Simulation summary

## ordered Mg0.5Zn0.5Se in P-4m2, at p = 4 GPa
PBEsol+D3(BJ) results
theoretical lowest direct bandgap: 2.099 eV

## ordered Al0.75In0.25P0.75Sb0.25 in Pmm2
DFT-PBEsol results
remark: doubtful
orientationally averaged effective hole mass (harmonic average): 0.360 m₀

## TaNO in C2/m, -2.4% biaxial strain in the (001) plane
AM05 results
V/N: 13 A^3/atom
expt.: unstrained TaNO (C2/m): volume 13.51 Å³/atom (diffraction)

## ZrTaGa in Imma
DFT (r2SCAN) results
enthalpy of formation: -0.4 eV per atom

## Cs2SiCl6 in Fm-3m
MACE-MPA-0 (machine-learned potential) results
remark: without LO-TO splitting
highest Γ-point phonon frequency: 389 cm-1

## Hg7Se5Te2 in R-3m
DFT-PBEsol results
theoretical VBM–CBM gap: 0.0 eV

## NbCo2Zn in Fm-3m, -1.2% biaxial strain in the (001) plane
hybrid DFT (HSE06) results
remark: doubtful
wavenumber of the lowest-lying optical phonon at the Brillouin zone centre (negative if imaginary): 185.1 cm-1

## TiBr2 in R3m, keeping the TiCl2 lattice
HSE06+D3 results
remark: without LO-TO splitting
highest Γ-point phonon frequency: 375 cm-1

## Ti5MoCo4 in P4/mmm, +0.75% biaxial strain in the (110) plane
EAM (force field) results
wavenumber of the lowest-lying optical phonon at the Brillouin zone centre (negative if imaginary): 72.35 cm-1

## STe2 in Fmmm
HSE06+D3(BJ) results
enthalpy of formation: 0.2 eV per atom

## NbTiSi in I4/mmm
PET-OMat-S (machine-learned potential) results
single-crystal elastic constant C44: 95.54 GPa
νH: 0.259
polycrystalline longitudinal elastic wave velocity vl: 6.900 km s⁻¹
transverse wave speed cT in a polycrystalline solid: 3.936 km s⁻¹
elastic-constant Debye temperature TD: 517.8 K

## MnAg2 in P4/nmm
optB88-vdW results
remark: not the ground state; doubtful
spin polarization P close to the Fermi level: 12.01 %

## Cu2ScInW4O16 in C2
hybrid DFT (HSE06) results
highest Gamma-point phonon wavenumber of the calculated cell: 923.0 cm-1
ΔE_mix vs. C2/c CuInW2O8 and C2/c CuScW2O8: 0.247 meV atom⁻¹

## Pb3Zn2Te5 in C2/m
DFT-PBEsol results
enthalpy of formation: -0.2 eV per atom

## B3 BeSe
DD-RSH-CAM results
theoretical VBM–CBM gap: 3.9 eV
expt.: band gap 4.3 eV (adamantine, 300 K)

## Cd2Ta2O7 in Fd-3m
r2SCAN+D3(BJ)-ATM results
V/N: 13 A^3/atom
expt.: volume 12.71 Å³/atom (diffraction)

## wurtzite InN in P63mc, -2.4% uniaxial strain along [11-20], other dimensions held
PBE0 results
theoretical VBM–CBM gap: 1.4 eV
expt.: unstrained InN (P63mc): band gap 0.7 eV (approximate)

## RbMg4Sb3 in P4/mmm, at 2 GPa
BLYP results
wavenumber of the lowest-lying optical phonon at the Brillouin zone centre (negative if imaginary): 44.08 cm-1

## CdZnHg4Se4Te2 in Cm, at p = 4 GPa
DFT (r2SCAN) results
remark: without LO-TO splitting
highest Γ-point phonon frequency: 241 cm-1

## Cu2ZnSiS2Te2 in C2, (001) biaxial strain, ε = -0.75%
r2SCAN+D4+SOC results
V/N: 21 A^3/atom

## MgHfIrZn in F-43m
PET-OMAD-S (machine-learned potential) results
polycrystalline longitudinal elastic wave velocity vl: 4.126 km s⁻¹
transverse wave speed cT in a polycrystalline solid: 1.978 km s⁻¹
elastic-constant Debye temperature TD: 261.5 K

## Ni5GeSn in P4/mmm
r2SCAN+rVV10 results
V/N: 13 A^3/atom

## HfTiAl2 in P4/mmm
SevenNet-0 (machine-learned potential) results
enthalpy of formation: -0.4 eV per atom

## HfTaPt10 in C2/m, (001) biaxial strain, ε = -1%
hybrid DFT (HSE06) results
remark: doubtful
strain energy Es: 2.446 meV atom⁻¹